We ran r²SCAN on Hf₅Ta₂C₆O₂ in R-3m, No. 166 and found that its magnetic moment per atom is 0.00 μB per atom. When Hf₄Ir₂Pd₂Sn₂SbAs(01-15) surface in R3m, No. 160 is calculated with r²SCAN (remark: may be polar), the specific surface energy is 1.91 J/m². We ran r²SCAN on Sc₂MgCu₂ in P4/mbm, No. 127 and found that its average formation energy E_f for a vacancy set is 1.49 eV. We ran HSE on CaNdAlO4 in Cmmm (remark: 4f levels left out) and found that its calculated minimum direct band gap is 4.77 eV and its calculated SOC-corrected band gap is 4.76 eV. We ran r2SCAN+rVV10 on CsBi₂CuSe₄ in Cmc2₁, No. 36 and found that its magnetic moment per atom is 0.00 μB per atom. When Na₃LaMo₄O₁₂ in Im-3, No. 204 is calculated with r²SCAN, the average volume per atom is 11.7 Å³/atom. We ran r²SCAN on BeAl₂SiO₆ in P-1, No. 2 and found that its ΔH_f is -3.12 eV per atom. When PrCuS₂ in P2₁/c, No. 14 is calculated with r²SCAN, the ΔH_f is -1.60 eV per atom. When TiVCo₂SnBi(201) surface in P-4m2, No. 115 (no spin) is calculated with r²SCAN (remark: may be polar), the specific surface energy is 1.91 J/m². We ran two-component LDA on LiSr2IrO6 in I4/m and found that its positron lifetime in the defect-free lattice is 148 ps. When MnFe3SiSe2Cl2 in P3m1 is calculated with r²SCAN, the average volume per atom is 20.3 Å³/atom. When PtGaSi(101) surface in P4/nmm, No. 129 is calculated with RPBE, the RPBE adsorption energy of H is -0.18 eV, the CO adsorption energy (RPBE) is -0.33 eV and the E_ads(H) − E_ads(CO) (RPBE) is 0.15 eV. We ran r²SCAN on RbBa₃Sr₄Ir₄Ta₄O₂₄ in P-43m, No. 215 (remark: the magnetic order is undecided) and found that its maximum local moment m_max is 0.11 μ_B, its μ_0M is 0.02 T, its modulus of the electron spin polarization P(E_F) is 52 % and its lowest energy among non-FM spin configurations, referenced to FM is 2 meV per magnetic atom. When the (111) surface of BaCaLaZnO4F in Fmmm is calculated with r²SCAN, the specific surface energy is 0.95 J/m². When CsRbTeCl₂F₄ in P-1, No. 2 is calculated with r²SCAN, the ρ_calc is 3.51 g/cm^3, the energy relative to the most stable decomposition products is 35 meV/atom and the cohesive energy (E_coh) is 3.37 eV per atom. We ran HSE on CuHf₃N₃Se₂ in R-3m, No. 166 and found that its calculated minimum direct band gap is 2.02 eV. When HgCd₂F₆(01-11) surface in P-3m1, No. 164 is calculated with r2SCAN+rVV10, the specific surface energy is 0.57 J/m². When CePa3C4 in P4/mmm is calculated with r2SCAN+rVV10, the magnetic moment per atom is 0.00 μB per atom. When the (100) surface of Cs2SnTe3 in P-1 is calculated with r²SCAN, the specific surface energy is 0.11 J/m². We ran r²SCAN on Bi₆TiF₂₂ in P-1, No. 2 and found that its ΔH_f is -2.76 eV per atom. When LiGaGeO4 in R3 is calculated with r²SCAN, the average volume per atom is 12.4 Å³/atom. In the lab, LiGaGeO4 (R-3) shows a volume of 12.41 Å³/atom (diffraction). When CaCd(AsO₄)(OH) in Pnnm, No. 58 is calculated with HSE, the calculated minimum direct band gap is 4.43 eV. We ran r2SCAN+rVV10 on RhPdBi₂(02-21) surface in P-3m1, No. 164 and found that its specific surface energy is 0.98 J/m². When Ti₃Cu₄Sn₄ in I-42m, No. 121 is calculated with r²SCAN, the average volume per atom is 19.4 Å³/atom.